Formula & Symmetry & System & Theory & Result & measured \\
\hline
Pt2AgZn & P4/mmm & - & PBEsol & D(E) averaged from about 0.4 eV below to about 0.4 eV above E$_F$ 0.373 states/eV per atom & - \\
trigonal Ga$_8$Se$_5$S$_3$ & P3m1, no. 156 & neutral S-site vacancy (site 1 of 3), 48-atom cell, from the pure elements & PBE+D3(BJ) & ΔE$_f$ 3.32 eV & - \\
B2 caesium chloride & - & - & MACE-MPA-0+D3(BJ) (machine-learned potential) & volume per atom 35.3 Å^3/atom & volume = 34.84 Å³/atom (diffraction) \\
triclinic Al$_2$Ga$_4$P$_3$As$_3$ & P1, no. 1 & - & PBEsol & ΔH$_f$ -0.40 eV atom⁻¹ & - \\
tetragonal CoCuAl$_2$ & P4/mmm, no. 123 & - & rev-vdW-DF2 & net magnetic moment μ 0.00 μB per atom & - \\
trigonal Sn$_2$SSe$_3$ & P-3m1, no. 164 & freestanding sheet, 1 layer & HSE06 & IP 6.62 eV & - \\
monoclinic W$_4$Se$_5$Te$_3$ & Pm, no. 6 & vanadium on the W site (site 2 of 4), 1 in 8 & PBE & theoretical maximum gap around the Fermi energy 0.692 eV; theoretical energy gap between occupied and unoccupied states 0.000 eV & - \\
WC-type zirconium monotelluride & - & Ti on the Zr site, 5.56% Ti & PBE & a 3.789 Å; lattice parameter c 3.880 Å; mean distance between the dopant and its 6 nearest neighbours 2.876 Å; per-atom volume change ΔV/V$_0$ -0.592 % & - \\
CuPt-ordered InGaSb2 & R3m & (11-20) surface, 8.9 Å film & PBEsol & IP 4.59 eV & - \\
orthorhombic Ti$_2$TaAl$_3$ & Pmmm, no. 47 & - & MACE-MPA-0 (machine-learned potential) & shear modulus (VRH average) 68.90 GPa; Hill Young's modulus E$_H$ 178.6 GPa & - \\
rhombohedral SnZnSeTe & R3m, no. 160 & neutral Te-on-Sn antisite, 28-atom cell & PBE+D3(BJ) & average outward displacement of the defect's nearest neighbors 0.028 Å; maximum atomic displacement in the host lattice 0.944 Å & - \\
trigonal SnSSe & P3m1, no. 156 & freestanding sheet, 2 layers & PBE+D3 & E$_{vac}$ − E$_{CBM}$ 5.48 eV & - \\